Calculated properties

DFT-PBE gives rhombohedral ordered AgCl₀.₅I₀.₅ [R-3m, rhombohedral] a hole effective mass (harmonic mean over directions) of 0.461 m0. PBE0@PBE gives rhombohedral AgAsO₃ [R3m, rhombohedral] a computed bandgap of 2.86 eV. DFT-PBE predicts that orthorhombic In₃AlP₃As [Amm2, orthorhombic] (external pressure of 3 GPa) has a cell length a of 3.811 Å, a lattice constant b of 10.85 Å, a unit cell dimension c of 7.707 Å, a theoretical density of 5.621 g/cc, a mean nearest-neighbor separation of 2.625 Å and a minimum first-shell distance around Al of 2.540 Å. As measured, unstrained Ge3N4 (P63/m) has a = 8.038, c = 3.074 Å (powder). As measured, unstrained Ge3N4 (phase not stated) has a density of 5.2 g/cm³. DFT-PBEsol gives phenacite-type trigermanium tetranitride (-1.5% (0001) biaxial strain) a cell length a of 7.972 Å, a unit cell dimension c of 3.123 Å, a theoretical density of 5.293 g/cc, a mean nearest-neighbor separation of 1.833 Å, a minimum first-shell distance around Ge of 1.826 Å and a first-shell Ge bond distance (max.) of 1.844 Å. bond-order (force field) predicts that monoclinic ordered CdSe₀.₂₅Te₀.₇₅ [Cc, monoclinic] has an average volume per atom of 32.3 Å³ per atom. DFT-PBEsol gives rhombohedral Ga₂CO [R-3m, rhombohedral] an average volume per atom of 10.2 Å³ per atom. MACE-MPA-0 (machine-learned potential) gives tetragonal Mn₅CdTe [P4/mmm, tetragonal] a GH of 21.09 GPa, a Hill-averaged Young's modulus of 57.05 GPa, an elastic tensor component C11 of 71.33 GPa, an elastic tensor component C12 of 69.26 GPa, an elastic tensor component C13 of 48.51 GPa and an elastic tensor component C33 of 104.9 GPa. DFT-PBE gives monoclinic HfTiNbVN₄ [P2/m, monoclinic] (at the lattice parameters of HfTiTaNbN₄) a net magnetic moment μ of 0.13 Bohr magnetons per atom. As measured, SnO (P4/nmm) has a volume of 17.46 Å³/atom (diffraction). r²SCAN+rVV10 gives α-tin(II) oxide an average volume per atom of 17.2 Å³ per atom. DFT-PBE predicts that Al2PAs [P3m1] has a hole effective mass (harmonic mean over directions) of 0.335 m0. PET-OMat-S (machine-learned potential) gives tetragonal CsYHf₂O₆ [P4/mmm, tetragonal] a lowest zone-center optical phonon frequency (negative if imaginary) of -151.2 cm⁻¹. DFT-PBEsol gives cubic Nb₆InPb [Pm-3, cubic] a theoretical density of 9.918 g/cc, a mean nearest-neighbor separation of 2.706 Å, a cell length a of 5.280 Å and a mean distance d_avg of the 12 nearest atoms from the Pb site of 2.955 Å.